Task: estimate the LDA result for ordered TiTa0.5Nb0.5N2 (No. 10) (remark: doubtful: it includes the strain energy of another functional's geometry).
Answer: energy of formation -2.01 eV per atom

As measured, unstrained NdBa2SbO6 (Fm-3m) has a volume of 15.59 Å³/atom (diffraction).
Q: What does CHGNet 0.3.0 (machine-learned potential) give for NdBa2SbO6 (No. 148) (-2.4% strain applied along the [0001] axis)?
A: The volume is 16.2 Å³ per atom.

Task: estimate the PBE result for ordered W0.5Mo0.5Co3 (No. 187).
Answer: lattice constant a 5.103 Å, lattice constant c 4.087 Å, density 11.41 g/cm³, mean distance to the nearest neighbour 2.496 Å, shortest distance from Mo to its first shell of neighbours 2.541 Å and longest distance from Mo to its first shell of neighbours 2.552 Å

Q: What does PBEsol give for the sodium calcium lutetium selenide Na3CaLuSe4 (No. 215)?
A: The lowest optical phonon at the zone centre (negative if imaginary) is 35.68 cm⁻¹, the mean electronic relative permittivity is 4.364, the long-wavelength refractive index (mean over directions) is 2.089 and the birefringence (extraordinary less ordinary index) is 0.000.

Task: estimate the PBE result for the niobium indium sulfide NbInS2 (No. 187).
Answer: volume 21.4 Å³ per atom

Task: estimate the HSE06@PBE result for Al4PAs2Sb (Pmm2) (+1% uniaxial strain along [001], other dimensions held).
Answer: calculated band gap 1.54 eV

In experiments on Fe3Pt (Pm-3m) at ambient pressure, the volume is 14.49 Å³/atom (diffraction).
Task: estimate the MACE-MPA-0 (machine-learned potential) result for L12 Fe3Pt (Pm-3m) (at 6 GPa).
Answer: volume 12.6 Å³ per atom

In experiments on YAg (Pm-3m), the volume is 23.52 Å³/atom (diffraction).
Task: estimate the PBEsol result for CsCl-type YAg.
Answer: volume 23.0 Å³ per atom

Task: estimate the PBE+D3(BJ) result for InGaAl2O6 (R3).
Answer: hole mass (harmonic mean over directions) 1.792 m_e

Q: What does PBE+U give for the titanium iridium oxide TiIrO3 (No. 161) (at 5 GPa)?
A: The density of states within about 0.2 eV of the Fermi level is 0.518 states/eV per atom, the spin polarisation near the Fermi level is 87.84 % and the largest spin moment on one atom is 0.620 μB.

Task: estimate the GW (G₀W₀@PBE) result for ordered Mg0.75Zn0.25O (No. 123).
Answer: calculated band gap 4.63 eV

Q: What does LDA give for the zirconium platinum silicide ZrPtSi2 (No. 31)?
A: The density of states within about 0.2 eV of the Fermi level is 0.280 states/eV per atom.

Task: estimate the PBEsol result for an atomically thin sheet of As4P3Br3 (uniaxially strained by -1.2% along a shortest lattice vector) (remark: doubtful).
Answer: ionization potential 5.41 eV

Task: estimate the GLLB-SC result for Cu2Sc2S3Se (C2) (at 0.5 GPa).
Answer: mean electron mass 0.98 electron masses

Q: What does PBEsol give for Ge2Bi2Te5 (No. 8)?
A: The shortest distance from Ge to its first shell of neighbours is 2.739 Å and the longest distance from Ge to its first shell of neighbours is 3.252 Å.

Task: estimate the PBE result for an atomically thin sheet of tantalum platinum sulfide TaPtS4 (biaxially strained in plane by +1.5%).
Answer: density of states within about 0.2 eV of the Fermi level 0.547 states/eV per atom, energy relative to the unstrained cell 4.320 meV/atom and mean in-plane stress, positive in tension 1.248 N/m